Compound  Symmetry  Case  experiment  Functional  Remark  Result
hexagonal V3C2Si  P6_3/mmc  with the lattice vectors of Ti3C2Si  -  PBEsol  -  electronic density of states near the Fermi level (within about 0.4 eV) 0.841 states/eV per atom
PdAl2  Fm-3m  +3.6% biaxial strain in the (001) plane  -  HSE06  -  calculated electronic band gap 0.00 eV
rhombohedral Ir4Bi4Se3S  R3  -  -  HSE06  -  calculated lowest direct bandgap 1.654 eV
GeZr2TiO8  Cmm2  -  -  r2SCAN  -  volume per atom 11.3 Å^3/atom
MgCN2  R-3m  -  -  r2SCAN  -  volume per atom 10.9 Å^3/atom
monoclinic Al2B2SbAs3  Cm  -  -  r2SCAN  -  mean distance between the antimony site and the 2 closest atoms 2.316 Å
rhombohedral SnGe3Si6  R3m  (0001)-plane biaxial strain: -1.2%  -  PBEsol  -  lowest ω_opt(Γ) (< 0 if imaginary) 45.79 cm^-1
orthorhombic Sc4In2AsTe  Cmmm  -  -  HISS  -  lowest ω_opt(Γ) (< 0 if imaginary) 65.74 cm^-1
tetragonal Be2AuGaSe4  I-42m  -  -  MACE-MPA-0+D3(BJ) (machine-learned potential)  -  bulk modulus 73 GPa
Y2CN2O2  P63/mmc  -  -  r2SCAN  -  lowest ω_opt(Γ) (< 0 if imaginary) 19.42 cm^-1; ⟨ε_∞⟩ 3.795; isotropically averaged refractive index n(λ → ∞) 1.948; extraordinary minus ordinary refractive index 0.285
MgGaNO  Pca21  -  -  PBEsol  -  heat of formation -1.55 eV atom⁻¹
Ta2Nb3W  Cm  -  -  PBEsol  -  speed of sound (longitudinal, polycrystalline) 4.586 km s⁻¹; polycrystalline transverse sound velocity 1.998 km s⁻¹; Debye temperature from elastic constants 260.3 K
LaYO4  Cm  -  -  PBEsol  -  hole effective mass (harmonic mean over directions) 1.614 m0; shear modulus (VRH average) 57.46 GPa; Young's modulus E in the Hill approximation 151.9 GPa; ν_VRH 0.322; speed of sound (longitudinal, polycrystalline) 6.112 km s⁻¹
rhombohedral BiFeO3  R3c  -  volume = 12.46 Å³/atom (298 K, diffraction)  PBEsol  -  volume per atom 12.1 Å^3/atom
cubic NaMgAs  F-43m  -  -  rSCAN  -  calculated electronic band gap 1.48 eV
Al2STe2  Imm2  -  -  AFQMC  -  atomization energy per atom 3.772 eV atom⁻¹
Rb2K2BeAsP  R3m  -  -  HSE06  -  calculated electronic band gap 1.47 eV
cubic Ta2WAl  Fm-3m  -  -  HSE06  -  lowest ω_opt(Γ) (< 0 if imaginary) 98.04 cm^-1
hexagonal BiTeF  P6_3mc  (0001)-plane biaxial strain: -2%  -  r2SCAN  -  volume per atom 27.5 Å^3/atom
orthorhombic Ba4SeTe3  Pmmm  -  -  r2SCAN  -  volume per atom 42.2 Å^3/atom
tetragonal FrRbK2OI2  I4mm  -  -  N12  -  average electron effective mass 0.33 m0
orthorhombic La2TaNb3Rh4  C222  -  -  PET-OMat-S (machine-learned potential)  -  shear modulus (VRH average) 40.39 GPa; Young's modulus E in the Hill approximation 108.7 GPa; ν_VRH 0.346; speed of sound (longitudinal, polycrystalline) 4.385 km s⁻¹; polycrystalline transverse sound velocity 2.130 km s⁻¹; Debye temperature from elastic constants 256.5 K
LiScIrP  F-43m  -  -  vdW-DF3-opt1  -  volume per atom 13.9 Å^3/atom
tetragonal Sc3SiN  P4/mbm  -  -  r2SCAN  -  calculated electronic band gap 0.00 eV
Hg4S3Se  I4/mmm  on the lattice of Cd4S3Se  -  r2SCAN  -  lowest ω_opt(Γ) (< 0 if imaginary) 41.65 cm^-1
hexagonal Mg4IrAgSn2  P-6m2  -  -  PET-OMAD-S (machine-learned potential)  -  volume per atom 19.9 Å^3/atom
InGa5Bi6  P3m1  -  -  HSE06  -  calculated electronic band gap 0.00 eV
tetragonal HfRu2Ga  P4/mmm  -  -  PET-OMat-S (machine-learned potential)  -  single-crystal elastic constant C44 87.27 GPa; ν_VRH 0.299; speed of sound (longitudinal, polycrystalline) 5.095 km s⁻¹; polycrystalline transverse sound velocity 2.727 km s⁻¹; Debye temperature from elastic constants 364.5 K
trigonal Hg3S2Te  P3m1  -  -  PBEsol  -  lowest ω_opt(Γ) (< 0 if imaginary) 16.24 cm^-1
orthorhombic GaAl5P3Sb3  Pmm2  -  -  PET-OMAD-S (machine-learned potential)  -  bulk modulus 64 GPa
monoclinic Sr2BaPbS4  P2/m  -  -  PET-OMAD-S (machine-learned potential)  without LO-TO splitting  highest phonon wavenumber at q = 0 (without LO–TO splitting) 242 cm^-1
orthorhombic FrCs3Cl4  Cmmm  -  -  N12  -  bulk modulus 12 GPa